First-principles data

KCo4O5 [C2/m, No. 12] by r²SCAN+U → formation energy -1.25 eV/atom
Sr2MgMn2P2O2 [I-4m2, No. 119] by DFT (r2SCAN) → largest atomic moment 3.97 μB, magnetisation 0.00 T, size of the spin polarisation at Fermi level 100 %, lead of parallel spins over the best other order -57 meV per magnetic atom
KBiFe2O5 [P3, No. 143] by r²SCAN+U → volume 15.5 Å³/atom
MgH2 [Pa-3, No. 205] by DFT (r2SCAN) → volume 9.1 Å³/atom; vs lab value: MgH2 (P42/mnm): volume 10.27 Å³/atom (diffraction)
RbOsCl6 [R-3] by r²SCAN+rVV10 → formation energy -1.16 eV/atom
Gd4C2H2Se [P63/mmc, No. 194] by DFT (r2SCAN) → volume 17.5 Å³/atom
CsNbF6 [Cmcm, No. 63] by DFT (PBE) → net magnetic moment 0.00 μB/atom
rock-salt EuSe [Fm-3m] by DFT (r2SCAN) → volume 28.7 Å³/atom; vs lab value: volume 29.66 Å³/atom (diffraction)
CdGa2S4 [P-3m1, No. 164] by DFT (r2SCAN) → net magnetic moment 0.00 μB/atom
Ag2GaAlTe4 [I-4] by r²SCAN+rVV10 → volume 30.2 Å³/atom
Mg3Ag4Sn5 [P-43m, No. 215] by DFT (PBE) → net magnetic moment 0.00 μB/atom
CsLaTe2 [R-3m, No. 166] by DFT (r2SCAN) → density 4.98 g/cm³, energy above competing phases -104 meV/atom, cohesive energy 4.06 eV/atom